First-principles data

1. Na2CdSnO4 in I-4m2, at 3 GPa: HSE06@PBE theoretical band gap E_g 2.37 eV
2. NiInSn2 in P-6m2: LDA (remark: doubtful) DOS near E_F (about ±0.2 eV) 0.598 states/eV per atom
3. AlGaN2 in Pmma: rev-vdW-DF2 ρ_calc 3.331 g cm⁻³, average nearest-neighbor distance 1.814 Å, unit-cell edge length a 7.167 Å, b-axis length 3.151 Å, unit-cell parameter c 5.506 Å, average Ga-site bond length (3 nearest neighbors) 1.850 Å
4. Mo1 Re1 Te4, sheet, uniaxial strain of +2.4% parallel to the shortest primitive vector, no Poisson relaxation: PBEsol average nearest-neighbor distance 2.680 Å, thickness t measured between outermost atomic centres 3.977 Å, d_min(Mo–first shell) 2.719 Å, d_max from Mo to its first coordination shell 2.981 Å
5. alpha-cristobalite silica in P41212, no. 92, shear strain of +1.5% between the [110] and [001] directions: PBEsol (remark: without LO-TO splitting) ω_max(Γ) 1177 cm-1; vs observed: unstrained SiO2 (P41212): highest zone-centre phonon 1196 cm⁻¹ (powder, infrared spectroscopy)
6. Ge1 Mg1 Ni1 O4 in Imma, no. 74: PBE+U unit-cell edge length a 5.934 Å, b-axis length 5.934 Å, unit-cell parameter c 8.455 Å
7. indium monotelluride, sheet: PBE mean in-plane stiffness (2D Young's modulus) 18.90 N/m
8. Cu2 Mg1 O4 V1 in P-6m2, no. 187: PBE formation enthalpy -1.42 eV per atom